| crystal | symmetry | system | theory | remark | ω$_{max}$(Γ) [cm^-1] | experiment |
|---|---|---|---|---|---|---|
| RuCuAl | I4mm | - | DFT-PBEsol | without LO-TO splitting | 305 | - |
| BeTe | F-43m | +2.25% biaxial strain in the (001) plane, other dimensions held | DFT-PBEsol | without LO-TO splitting | 444 | BeTe (F-43m): highest zone-centre phonon = 461 cm⁻¹ (film, Raman scattering) |
| zinc-blende BeS | F-43m | - | PET-OMAD-S (machine-learned potential) | without LO-TO splitting | 573 | - |
| SrPd2P2 | I4/mmm | - | DFT-PBEsol | without LO-TO splitting | 371 | - |